Simulation summary

compound	space group	case	experiment	method	result
MnCoGe	P63/mmc	-	a = 4.087, c = 5.316 Å (hexagonal Ni2In-type, X-ray diffraction)	DFT (PBEsol)	cell parameter a 4.021 Å; unit cell dimension c 5.018 Å; calculated density 8.816 g/cc; mean NN distance 2.384 Å
Al3PtCoRh	P4mm, no. 99	-	-	DFT (PBE)	cell parameter a 2.999 Å; unit cell dimension c 8.901 Å; calculated density 9.081 g/cc; mean NN distance 2.555 Å
aluminium antimonide	P4/mmm, no. 123	-	AlSb (F-43m): density = 4.26 g/cm³ (300 K)	DFT (PBEsol)	cell parameter a 3.416 Å; unit cell dimension c 3.731 Å; calculated density 5.673 g/cc; mean NN distance 3.052 Å
ordered W0.75Mo0.25S2	Pmm2, no. 25	+0.8% biaxial strain in the (010) plane	-	PBE+D3(BJ)	cell parameter a 3.179 Å; b 12.10 Å; unit cell dimension c 5.505 Å; calculated density 7.090 g/cc; mean NN distance 2.410 Å; d_min(W–first shell) 2.404 Å
ZrSi2O6	C222, no. 21	-	-	DFT (PBE)	cell parameter a 5.212 Å; b 9.968 Å; unit cell dimension c 6.040 Å; calculated density 2.576 g/cc; mean NN distance 1.667 Å; d_min(O–first shell) 1.628 Å
Hf2BiKO6	Amm2, no. 38	+1.5% biaxial strain in the (001) plane	-	DFT (PBE)	cell parameter a 8.427 Å; b 5.899 Å; unit cell dimension c 5.896 Å; calculated density 7.943 g/cc; mean NN distance 2.157 Å; d_min(K–first shell) 2.908 Å
Ni3PtGeSi3	Pm, no. 6	+1.2% biaxial strain in the (001) plane	-	DFT (PBE)	cell parameter a 5.413 Å; b 3.494 Å; unit cell dimension c 5.735 Å; calculated density 8.084 g/cc; mean NN distance 2.347 Å; d_min(Si–first shell) 2.283 Å
Zr2HfCN2	C2, no. 5	-	-	DFT (PBE)	cell parameter a 5.644 Å; b 9.809 Å; unit cell dimension c 3.266 Å; calculated density 9.028 g/cc; mean NN distance 2.293 Å
ordered Sn0.2Si0.8C	R3m, no. 160	+1.5% biaxial strain in the (0001) plane	-	DFT (PBE)	cell parameter a 3.242 Å; unit cell dimension c 39.28 Å; calculated density 4.057 g/cc; mean NN distance 1.915 Å; d_min(C–first shell) 1.854 Å; longest C–neighbour distance in the first coordination sphere 2.078 Å
Fe3MoB3	Cmcm, no. 63	-	-	DFT (PBE)	cell parameter a 2.996 Å; b 8.253 Å; unit cell dimension c 10.47 Å
RuNiGe4	R-3m	+3% biaxial strain in the (11-20) plane	-	DFT (PBEsol)	cell parameter a 4.103 Å; unit cell dimension c 20.72 Å; calculated density 7.719 g/cc; mean NN distance 2.476 Å; d_min(Ni–first shell) 2.459 Å; longest Ni–neighbour distance in the first coordination sphere 2.534 Å
spinel Rh2MgO4	-	+2% biaxial strain in the (111) plane	unstrained Rh2MgO4 (spinel, Fd-3m): a = 8.527 Å	DFT (PBEsol)	cell parameter a 8.579 Å; calculated density 6.195 g/cc; mean NN distance 2.030 Å; d_min(Mg–first shell) 2.003 Å; longest Mg–neighbour distance in the first coordination sphere 2.034 Å; perpendicular strain ε⊥ along the (111) normal -2.126 %